C10H4Cl2N2S (P-1): calculated and measured properties

Volume
- calculated, HSE06+D3: 13.15 Å³/atom
- calculated, r²SCAN+rVV10: 12.35 Å³/atom
- calculated, rVV10: 12.42 Å³/atom
- calculated, r²SCAN+D3(BJ): 12.52 Å³/atom
- calculated, PET-MAD-S 1.6+D3(BJ) (machine-learned potential): 12.69 Å³/atom
- experiment: 13.25 Å³/atom (299 K, diffraction)